{"compound": "Ba₂InSbSe₅", "space_group": "Cmc2₁", "method": "r2SCAN+rVV10 with independent particles and HSE06's gap", "spread of the onset of absorption between polarisations [eV]": 0.22, "electronic permittivity by independent particles": 7.81, "limiting solar efficiency of a film 500 nm thick [%]": 12.3, "absorption coefficient at 589 nm [per μm]": 0.48}
{"compound": "GaNV₂ MAX phase", "method": "DFT-r2SCAN", "energy of formation [eV/atom]": -0.86}
{"compound": "AgCuZnGeTe4", "space_group": "I-4", "method": "Boltzmann equation in r2SCAN", "mean width of the phonons, as a share of their frequency, in r2SCAN at 300 K [%]": 2.1}
{"compound": "AgBaFSe", "space_group": "P4/nmm", "method": "HSE06+D3", "calculated band gap [eV]": 2.42}
{"compound": "CFe₃Mo₃", "space_group": "Fd3̄m", "method": "DFT-r2SCAN", "density [g/cm³]": 8.87, "energy above competing phases [meV/atom]": 56, "cohesive energy [eV/atom]": 5.49, "states at Fermi level [per eV per atom]": 0.79}
{"compound": "PdYZn", "space_group": "Pnma", "method": "DFT-r2SCAN", "density [g/cm³]": 7.44, "energy above competing phases [meV/atom]": -40, "cohesive energy [eV/atom]": 4.00, "states at Fermi level [per eV per atom]": 0.47}
{"compound": "Mg2GeS4", "space_group": "Pnma", "method": "perturbation theory (r2SCAN)", "electronic permittivity, as AMSET was given it": 4.9}
{"compound": "Bi₃Te₆Y", "space_group": "R3m", "system": "(112̄0) surface plane", "method": "r2SCAN+rVV10", "surface energy [J/m2]": 0.65}
{"compound": "Sc4TiN5", "space_group": "I4/m", "system": "double counting: following, bands: r2scan, kelvin: 600, wavelength: 633", "method": "r2SCAN+DMFT at 600 K with no U on the anions, paramagnetic", "energy of the lowest plasmon by DMFT, for the best-conducting or the mean polarisation [eV]": 1.50}
{"compound": "Ca3Mg2Ni13", "space_group": "R-3m", "method": "r2SCAN+rVV10", "ratio of the second-greatest to the greatest of the three principal plasma energies": 1, "share of sunlight that a flat surface absorbs [%]": 36, "transmittance of daylight through a film 10 nm thick [%]": 26, "plasmonic quality −ε1/ε2 at 633 nm": 0.44, "reflectance at 633 nm [%]": 62, "contrast of the reflectance between polarisations at 633 nm [points]": 4}
{"compound": "Cu₂In₂S₃Te", "space_group": "C2", "method": "HSE06 with spin-orbit coupling", "valley splitting of the valence edge in HSE06 [meV]": 0.000, "excess of the least direct gap over the band gap with spin-orbit coupling in HSE06 [eV]": 0.00}
{"compound": "Nb₃Se₂", "space_group": "I4/mmm", "method": "DFT-r2SCAN", "calculated band gap [eV]": 0.00}
{"compound": "alpha-GaGeTe", "method": "r2SCAN+rVV10", "remark": "without LO-TO splitting", "top optical phonon [cm-1]": 297, "experimental value": "highest zone-centre phonon = 296 cm⁻¹ (alpha, trigonal layered, 300 K, Raman scattering)"}
{"compound": "Ag₂CdSSe₃Sn", "space_group": "Pc", "method": "DFT-HSE06", "calculated band gap [eV]": 1.16}
{"compound": "Ba₂HfO₄", "space_group": "I4/mmm", "method": "B3LYP", "calculated least direct gap [eV]": 5.45, "calculated band gap with spin-orbit coupling [eV]": 5.27, "density [g/cm³]": 7.14, "energy above competing phases [meV/atom]": -9}
{"compound": "Ba11Mg8Bi14", "space_group": "C2/m", "system": "gap: HSE06, wavelength: 365, period: 100, width: 30, height: 150", "method": "Meep, on r2SCAN", "wire-grid extinction ratio at 365 nm [dB]": 32.4, "wire-grid transmittance at 365 nm [%]": 65}